First-principles data

LDA predicts that Pd substituting for Au (site 3 of 3) in NiAu3 in I4/mmm (16.7% Pd) has a density of states within about 0.4 eV of the Fermi level of 1.329 states/eV per atom.
BEEF-vdW predicts that a chromium atom occupying a nickel lattice site (Cr$_{\mathrm{Ni}}$) (6-fold site) in MnNi$_5$Se$_8$ in I$\bar{4}$m2, tetragonal (substituted fraction x = 1/10) has a density of states within about 0.4 eV of the Fermi level of 0.599 states/eV per atom, a spin polarisation near the Fermi level of -15.56 %, a net spin moment of the cell of 6.16 μB and a largest spin moment on one atom of 3.126 μB.
PBEsol gives a neutral Ni-on-Co antisite in CoPd2Ni2 in I4/mmm (25-atom cell) a density of states within about 0.4 eV of the Fermi level of 1.346 states/eV per atom, a spin polarisation near the Fermi level of -64.98 %, a net spin moment of the cell of 18.41 μB and a largest spin moment on one atom of 1.962 μB.
r2SCAN predicts that CaCu$_2$Zn$_9$ in P6/mmm, hexagonal has a density of states within about 0.4 eV of the Fermi level of 0.240 states/eV per atom.
TM gives a neutral La vacancy in La2Au4GaSi3 in P-4m2 (30-atom cell) a density of states within about 0.4 eV of the Fermi level of 0.411 states/eV per atom.
HSE06 gives neutral oxygen in an interstitial position (O$_{\mathrm{i}}$) in Hf$_3$Pd$_4$ in R$\bar{3}$, rhombohedral (28 atoms per supercell) a density of states within about 0.4 eV of the Fermi level of 0.443 states/eV per atom.
r²SCAN+SOC predicts that neutral antisite copper on the niobium sublattice (Cu$_{\mathrm{Nb}}$) in NbRu$_2$Cu in P4/mmm, tetragonal (32 atoms per supercell) has a density of states within about 0.4 eV of the Fermi level of 0.954 states/eV per atom.
optB88-vdW predicts that Ge substituting for Al in VMnFeAl in F-43m (1 in 8) has a density of states within about 0.4 eV of the Fermi level of 0.812 states/eV per atom, a spin polarisation near the Fermi level of -49.37 %, a net spin moment of the cell of 6.686 μB and a largest spin moment on one atom of 0.704 μB.
PBEsol+SOC gives GdRu$_2$Si$_2$ in I4/mmm, tetragonal a density of states within about 0.4 eV of the Fermi level of 0.558 states/eV per atom, a largest spin moment on one atom of 6.769 μB and a largest orbital moment on one atom, in size of 0.026 μB. When it is measured, the ordered moment is 6.98 μB (tetragonal ThCr2Si2-type, for Gd, 5 K, neutron powder diffraction).
HSE06 gives SnPt$_{11}$Al$_4$ in P4/mmm, tetragonal (pair arrangement: intermediate) a density of states within about 0.4 eV of the Fermi level of 0.192 states/eV per atom.
PBEsol gives MgAu6Zn5 in C2/m a density of states within about 0.4 eV of the Fermi level of 0.239 states/eV per atom.
r²SCAN+SOC predicts that ZrNb$_2$MoN$_4$ in P3m1, trigonal has a density of states within about 0.4 eV of the Fermi level of 0.350 states/eV per atom.
HLE17 predicts that a neutral palladium vacancy defect (Vac$_{\mathrm{Pd}}$) in PdSbF$_6$ in Fm$\bar{3}$m, cubic (32 atoms per supercell) has a density of states within about 0.4 eV of the Fermi level of 0.470 states/eV per atom.
HSE06+D3(BJ) predicts that a palladium atom occupying a tantalum lattice site (Pd$_{\mathrm{Ta}}$) (site 1 of 3) in 4Ha-TaSe$_2$ (substituted fraction x = 1/16) (remark: doubtful: the cells may differ in a second way, such as a distortion that only some of them made, so their differences needn't come from the stated change) has a density of states within about 0.4 eV of the Fermi level of 0.360 states/eV per atom.
rev-vdW-DF2 gives a neutral strontium interstitial (Sr$_{\mathrm{i}}$) in SrRh$_4$Si$_3$ in P4/mmm, tetragonal (32 atoms per supercell) a density of states within about 0.4 eV of the Fermi level of 0.409 states/eV per atom.
optB88-vdW gives neutral antisite antimony on the bromine sublattice (Sb$_{\mathrm{Br}}$) in La$_5$Sb$_3$Br in P6$_3$/mcm, hexagonal (36 atoms per supercell) a density of states within about 0.4 eV of the Fermi level of 0.732 states/eV per atom.
r2SCAN predicts that an antimony atom occupying a silicon lattice site (Sb$_{\mathrm{Si}}$) in MgLaRhSi$_2$ in I$\bar{4}$m2, tetragonal (substituted fraction x = 1/10) has a density of states within about 0.4 eV of the Fermi level of 0.410 states/eV per atom.
r2SCAN gives Be$_{17}$Hf$_2$ in R$\bar{3}$m, rhombohedral a density of states within about 0.4 eV of the Fermi level of 0.149 states/eV per atom.
PBEsol predicts that a cadmium atom occupying a calcium lattice site (Cd$_{\mathrm{Ca}}$) in CaCuBN in P4/nmm, tetragonal (substituted fraction x = 1/8) has a density of states within about 0.4 eV of the Fermi level of 0.263 states/eV per atom.
r2SCAN gives a bismuth atom occupying a zirconium lattice site (Bi$_{\mathrm{Zr}}$) (site 1 of 2) in Hf$_3$Zr$_4$TaN$_8$ in R$\bar{3}$m, rhombohedral (substituted fraction x = 1/8) a density of states within about 0.4 eV of the Fermi level of 0.342 states/eV per atom.
mBEEF gives a selenium atom occupying a nitrogen lattice site (Se$_{\mathrm{N}}$) in TaMoN in P4/nmm, tetragonal (x_Se = 25%) a density of states within about 0.4 eV of the Fermi level of 0.300 states/eV per atom.
HISS predicts that a vanadium atom occupying a tungsten lattice site in W$_2$C in Pbcn, orthorhombic (substituted fraction x = 1/16) has a density of states within about 0.4 eV of the Fermi level of 0.369 states/eV per atom.
HSE06 gives neutral antisite yttrium on the iridium sublattice (Y$_{\mathrm{Ir}}$) in Y$_2$VIr$_3$ in R$\bar{3}$m, rhombohedral (24 atoms per supercell) a density of states within about 0.4 eV of the Fermi level of 0.453 states/eV per atom.
r2SCAN predicts that a nickel atom occupying a cobalt lattice site (Ni$_{\mathrm{Co}}$) (site 2 of 2) in MnFeCo$_2$ in I$\bar{4}$m2, tetragonal (x_Ni = 10%) has a density of states within about 0.4 eV of the Fermi level of 0.954 states/eV per atom, a spin polarisation near the Fermi level of -47.36 %, a net spin moment of the cell of 45.42 μB and a largest spin moment on one atom of 3.238 μB.